Computed values

According to r2SCAN+rVV10, monoclinic Hf₃MoAs₆ (Pm) has an average volume per atom of 18.5 Å³/atom. At the r2SCAN+rVV10 level, monoclinic Cr₂RuS₅ (Cc) shows an average volume per atom of 16.3 Å³/atom. According to r²SCAN, NaFe4Sb12 (Im-3) has an average volume per atom of 23.1 Å³/atom. According to r2SCAN+U+rVV10, FeCl2 (I-42d) has an average volume per atom of 25.1 Å³/atom. Measurements on FeCl2 (R-3m) find a volume of 21.91 Å³/atom (diffraction). At the r2SCAN+rVV10 level, orthorhombic NbNSe (Pmmn) shows an average volume per atom of 18.6 Å³/atom. At the r2SCANh level, tetragonal Ba₂Sm₂ZnNiMnFeO₁₀ (P4̄m2) shows an average volume per atom of 13.0 Å³/atom. At the r2SCAN+rVV10 level, orthorhombic AgSbSe (Pnma) shows an average volume per atom of 28.9 Å³/atom. According to r2SCAN+rVV10, monoclinic Ru₂VO₇ (P2₁/c) has an average volume per atom of 10.3 Å³/atom. According to r2SCAN+D4, orthorhombic vanadium diselenide (Pnnm) has an average volume per atom of 20.4 Å³/atom. At the r2SCAN+rVV10 level, tetragonal Ba₂Zn₁₁Mn₂As₂Te₆Se₆ (P4̄m2) shows an average volume per atom of 25.4 Å³/atom. At the r²SCAN level, Zn2GeO3 (R3c) shows an average volume per atom of 16.2 Å³/atom. At the r²SCAN level, Ta2ON2 (Pnma) shows an average volume per atom of 12.2 Å³/atom. According to r²SCAN, Co3Ni3Cu (P2/m) has an average volume per atom of 10.7 Å³/atom. According to r²SCAN, orthorhombic La₂Nb₃Sn₅ (Fmmm) (nonmagnetic calculation) has an average volume per atom of 25.2 Å³/atom. At the r2SCAN+U level, monoclinic BaCaLaF₇ (P2₁/c) (nonmagnetic calculation) shows an average volume per atom of 15.3 Å³/atom. At the r²SCAN level, cubic NiIr₆Ge₁₄ (Im3̄m) shows an average volume per atom of 15.9 Å³/atom. At the r²SCAN level, orthorhombic NaLiCdGe (Pnma) shows an average volume per atom of 21.0 Å³/atom. At the r2SCAN+rVV10 level, wurtzite mercury selenide (P6₃mc) shows an average volume per atom of 29.0 Å³/atom. As measured, HgSe (F-43m) has a volume of 28.07 Å³/atom (diffraction). At the r2SCAN+U+rVV10 level, monoclinic Cr₂SnO₅ (C2/c) shows an average volume per atom of 10.8 Å³/atom. According to r2SCAN+rVV10, ScGaSb2 (P-6m2) has an average volume per atom of 26.1 Å³/atom. At the MS2 level, tetragonal HfTaNb₂S₂ (P4mm) shows an average volume per atom of 17.6 Å³/atom. According to r2SCAN+rVV10, TiAgAu2P5 (P21/m) has an average volume per atom of 19.9 Å³/atom. According to r2SCAN+U+rVV10, orthorhombic MnGeTeO₆ (Pna2₁) has an average volume per atom of 11.8 Å³/atom. At the r2SCAN+rVV10 level, trigonal Sm₂NiGeRu₂O₁₂ (P312) shows an average volume per atom of 12.1 Å³/atom. According to GGA-PBEsol, orthorhombic ordered NbAs₀.₅P₀.₅ (Pmn2₁) has an average volume per atom of 16.6 Å³/atom. According to r²SCAN, orthorhombic FeBeSi (Fdd2) has an average volume per atom of 9.6 Å³/atom. According to r2SCAN+U, monoclinic CuMn₂O₃ (C2/m) has an average volume per atom of 11.6 Å³/atom. At the r2SCAN+U level, monoclinic Ba₃ZrMo₂O₉ (C2) shows an average volume per atom of 14.0 Å³/atom. According to r2SCAN+U, monoclinic MnGeO₂(BO₃) (P2₁/c) has an average volume per atom of 9.2 Å³/atom. According to r2SCAN+rVV10, hexagonal Rh₅As₂ (P6₃/mmc) has an average volume per atom of 15.1 Å³/atom. At the r2SCAN+rVV10 level, rhombohedral Mn₂Rh₂S₅ (R3m) shows an average volume per atom of 17.4 Å³/atom. At the r²SCAN level, triclinic NaLiCuOF₂ (P1̄) shows an average volume per atom of 10.3 Å³/atom.